delta-HfN by r2SCAN meta-GGA -> elastic constant C44 126.8 GPa, Poisson's ratio (Hill average) 0.258, longitudinal speed of sound in a polycrystal 6.092 km/s, transverse speed of sound in a polycrystal 3.479 km/s, elastic Debye temperature 510.3 K [measured: C44 = 150 GPa (295 K, neutron scattering), Poisson's ratio = 0.25 (cubic), Debye temperature = 421 K (B1, calorimetric, computed per mole of metal atoms, not per mole of all atoms, low-temperature specific heat)]
rutile GeO<sub>2</sub> (space group P4<sub>2</sub>/mnm), at 4 gigapascals by DFT-LDA -> change in volume -1.546 %
Ge1 Pb1 (space group P6<sub>3</sub>mc), +0.75% isotropic strain within the (11-20) plane by DFT (PBEsol) -> calculated band gap 0.0 eV
Ca1 La2 Nb1 O6 (space group P2<sub>1</sub>/c) by MACE-MPA-0 (machine-learned potential) -> lowest optical phonon at the zone centre (negative if imaginary) 60.82 cm⁻¹
ordered Sn<sub>0.5</sub>Ge<sub>0.5</sub> (space group C2/m) by optB86b-vdW -> volume 23 Å³ per atom
Bi6 Li1 Se8 (space group R-3) by PET-OMAD-S (machine-learned potential) -> energy of formation -0.3 eV per atom
Ge1 O8 Si2 Zr1 (space group P1) by rigid-ion Morse (force field) -> shear modulus (Hill average) 18.89 GPa, Young's modulus (Hill average) 31.87 GPa, highest zone-centre vibration of the computed cell 1060 cm⁻¹, energy relative to the C2 order with 100% unlike pairs -7.166 meV/atom
VNbC2 (space group P-6m2), at 5 GPa by DFT (PBE) -> change in volume -1.806 %